First-principles data

tetragonal zircon BiVO₄ [I4₁/amd, no. 141] by DFT-r2SCAN → volume 14 Å³/atom; vs lab value: volume = 14.63 Å³/atom (diffraction)
monoclinic YbYSc₂O₆ [P2₁/m, no. 11] by DFT-r2SCAN → volume 12 Å³/atom
tetragonal RhAl₂ [P4/mmm, no. 123] by DFT-r2SCAN → volume 17 Å³/atom
UZrN2 [R-3m] by DFT-HSE06 → volume 13 Å³/atom
cubic CsPdAuCl₆ [F4̄3m, no. 216] by r2SCAN+rVV10 → volume 27 Å³/atom
monoclinic Ca₃EuN₂I₂ [Pm, no. 6] by DFT-r2SCAN → volume 23 Å³/atom
schafarzikite-type NiSb₂O₄ by r2SCAN+U+rVV10 → volume 15 Å³/atom; vs lab value: volume = 14.79 Å³/atom (diffraction)
monoclinic LuZrNS₂ [P2₁/c, no. 14] by DFT-HSE06 → volume 18 Å³/atom
tetragonal KLi₂TlCl₄ [I422, no. 97] by r2SCAN+rVV10 → volume 23 Å³/atom
trigonal BaGe₂Te₂ [P3̄m1, no. 164] by r2SCAN+rVV10 → volume 36 Å³/atom
cubic Nd₃Cu₃Bi₄ [I4̄3d, no. 220] by DFT-PBE → volume 25 Å³/atom
orthorhombic Ca₂PdSb [Cmcm, no. 63], no spin by r2SCAN+rVV10 → volume 30 Å³/atom
rhombohedral Lu₂W₃O₁₂ [R32, no. 155] by DFT-PBE → volume 22 Å³/atom
cubic TiCuZn₂ [Fm3̄m, no. 225] by DFT-r2SCAN → volume 14 Å³/atom
tetragonal Fe₂CuAl [I4/mmm, no. 139] by DFT-PBE → volume 12 Å³/atom
cubic Li₂BaPbF₆ [Fm3̄m, no. 225] by DFT-r2SCAN → volume 12 Å³/atom
orthorhombic IrSiP [Pmn2₁, no. 31] by DFT-r2SCAN → volume 15 Å³/atom
orthorhombic Li₄CuZnO₄ [Pmm2, no. 25] by DFT-r2SCAN → volume 10 Å³/atom
hexagonal BeO [P6₃/mmc, no. 194], no spin by DFT-PBE → volume 10 Å³/atom; vs lab value: BeO (P63mc): volume = 6.90 Å³/atom (diffraction)
rhombohedral Pd₃Te₄ [R3̄m, no. 166] by vdW-DF-cx → volume 23 Å³/atom
K2Ni2CoF9 [P3m1] by DFT-r2SCAN → volume 13 Å³/atom
rhombohedral Mg₅Al₂O₈ [R3m, no. 160] by r2SCANh → volume 9 Å³/atom
Rb4Fe3Cl12 [R-3m] by r2SCAN+U+rVV10 → volume 26 Å³/atom
Ag2FeF6 [P21] by r2SCAN+U → volume 15 Å³/atom
orthorhombic AgFeOBr₂ [Pmmn, no. 59] by r2SCAN+U+rVV10 → volume 20 Å³/atom
monoclinic Cu₂Mn₃O₈ [C2/m, no. 12] by DFT-r2SCAN → volume 11 Å³/atom; vs lab value: volume = 10.04 Å³/atom (diffraction)
hexagonal DyIr₂Sb [P6₃/mmc, no. 194] by DFT-PBE → volume 20 Å³/atom
tetragonal BaMn₂Sn₂ [I4/mmm, no. 139] by DFT-r2SCAN → volume 27 Å³/atom
Al3BN4 [I-42m] by DFT-r2SCAN → volume 9 Å³/atom
RbMnBr3 [Cmcm] by r2SCAN+U → volume 30 Å³/atom; vs lab value: RbMnBr3 (P63/mmc): volume = 31.43 Å³/atom (diffraction)
orthorhombic Ho₃Pt₂Si₃ [Cmcm, no. 63] by DFT-PBE → volume 19 Å³/atom
cubic Rb₂KTlF₆ [Fm3̄m, no. 225] by DFT-r2SCAN → volume 20 Å³/atom